Calculated properties

Task: estimate the DFT (PBEsol) result for ScBi2FeO6 in R3 (remark: not the ground state).
Answer: largest spin moment on one atom 3.682 μB

Q: What does DFT (PBEsol) give for the (11-20) surface of MnHgSSe in P3m1 (8.3 Å film)?
A: The largest spin moment on one atom is 3.999 μB.

Experiment gives MnS (α, Fm-3m) an ordered moment of 5 μB (for Mn, 4.2 K).
Task: estimate the r2SCAN meta-GGA result for MnS in R-3m.
Answer: largest spin moment on one atom 4.304 μB

Q: What does r2SCAN+rVV10 give for a sheet of manganese phosphorus trisulfide in C2/m (1 layer thick) (remark: not the ground state)?
A: The largest spin moment on one atom is 4.425 μB.

Q: What does DFT (PBE) give for the cadmium manganese sulfide Cd2MnS3 in P3m1 (remark: not the ground state)?
A: The largest spin moment on one atom is 4.149 μB.

Q: What does RPBE+D3 give for a neutral Mg vacancy (site 3 of 3) in Mg3ZnF8 in Pmmm (36-atom cell)?
A: The largest spin moment on one atom is 0.333 μB.

Task: estimate the DFT (PBE) result for a N-on-O substitution (site 3 of 3) in tantala in Cmmm (N doping level: 20%) (remark: doubtful).
Answer: largest spin moment on one atom 0.505 μB

In experiments on KFeSe2 (C2/c), the ordered moment is 3 μB (for Fe, give or take 0.2).
Q: What does DFT (PBE) give for the potassium iron selenide KFeSe2 in C2/c?
A: The largest spin moment on one atom is 3.015 μB.

Task: estimate the PBE+D3(BJ) result for a sheet of scandium vanadium telluride ScVTe10 in Amm2 (2L).
Answer: largest spin moment on one atom 1.121 μB

Task: estimate the DFT (PBE) result for a Nb-on-Zr substitution (site 1 of 2) in hafnium zirconium oxide HfZr3O8 in P-42m (substituted fraction x = 1/6) (remark: doubtful).
Answer: largest spin moment on one atom 0.458 μB

Q: What does DFT (PBE) give for the gallium iron oxide Ga3FeO6 in R3?
A: The largest spin moment on one atom is 3.988 μB.

Task: estimate the revTPSS result for the hafnium zirconium molybdenum oxide Hf2ZrMoO8 in Amm2.
Answer: largest spin moment on one atom 1.713 μB

Task: estimate the DFT (PBE) result for potassium hexaiodorhenate(IV) in Fm-3m.
Answer: largest spin moment on one atom 2.174 μB

Q: What does DFT (PBE) give for quadruple perovskite SrCu3Sn4O12?
A: The largest spin moment on one atom is 0.608 μB.

Task: estimate the HSE06+D3(BJ)-ATM result for the titanium vanadium oxide Ti3VO8 in C2/m.
Answer: largest spin moment on one atom 0.790 μB

Q: What does DFT (PBE) give for Ti substituting for In (4-fold site) in In2CS in P3m1 (under +1% of biaxial strain in the (0001) plane (on the ordered crystal's own axes), 1 in 18)?
A: The largest spin moment on one atom is 0.628 μB.

Task: estimate the DFT (PBEsol) result for the (100) surface of CeRu2Si2 in I4/mmm (4.2 Å film) (remark: doubtful).
Answer: largest spin moment on one atom 0.000 μB

Q: What does WC give for the iron aluminum fluoride FeAl2F9 in P-3m1?
A: The largest spin moment on one atom is 4.210 μB.

Q: What does HSE06+D3(BJ) give for a (11-20)-oriented surface of gadolinium indium nitride GdInN2 in R-3m (d_slab = 3.5 Å)?
A: The largest spin moment on one atom is 6.868 μB.

Measurements on KMnF3 (Pm-3m) find an ordered moment of 5.1 μB (perovskite, for Mn, neutron diffraction).
Q: What does DFT (PBEsol) give for cubic perovskite potassium manganese trifluoride?
A: The largest spin moment on one atom is 4.367 μB.

Q: What does r2SCAN meta-GGA give for a Bi-on-Ge substitution in GeSi3O8 in Immm (substituted fraction x = 1/4)?
A: The largest spin moment on one atom is 0.152 μB.

Task: estimate the DFT (PBEsol) result for the (10-10) surface of CrPtTe4 in P-3m1 (3.4 Å film).
Answer: largest spin moment on one atom 3.305 μB

Q: What does r2SCAN+rVV10 give for the magnesium nickel oxide MgNiO2 in C2/m?
A: The largest spin moment on one atom is 1.669 μB.

Task: estimate the DFT (PBEsol) result for a neutral Cl vacancy in Ca2AsCl in P3m1 (under +1.5% of biaxial strain in the (0001) plane (on the ordered crystal's own axes), 36-atom cell).
Answer: largest spin moment on one atom 0.019 μB

Q: What does DFT (PBE) give for the (111) surface of Co3Au in Pm-3m (8.4 Å film)?
A: The largest spin moment on one atom is 1.880 μB.

Measurements on MnO (R-3m) find an ordered moment of 4.45 μB (AF rB1 (rhombohedrally distorted B1), for Mn).
Q: What does r2SCAN meta-GGA give for manganese monoxide in R-3m?
A: The largest spin moment on one atom is 4.445 μB.

Task: estimate the HSE06 hybrid DFT result for a neutral vacant Si site (site 2 of 8) in GeSi2 in Cm (36-atom supercell).
Answer: largest spin moment on one atom 0.000 μB

Task: estimate the DFT (PBEsol) result for EuCl2 in Fm-3m.
Answer: largest spin moment on one atom 6.688 μB

Q: What does LAK give for a Fe-on-Sn substitution (site 1 of 2) in barium strontium tin oxide Ba2SrSn3O9 in P4/mmm (substituted fraction x = 1/6)?
A: The largest spin moment on one atom is 3.589 μB.

Q: What does DFT (PBE) give for a neutral Ge vacancy in beta-Ge3N4 in P63/m (42-atom cell) (remark: doubtful)?
A: The largest spin moment on one atom is 0.630 μB.

Task: estimate the PBEsol+U result for the vanadium niobium oxide VNbO4 in Pmma.
Answer: largest spin moment on one atom 1.719 μB

Q: What does r2SCAN meta-GGA give for NiO8ICl in R3?
A: The largest spin moment on one atom is 1.662 μB.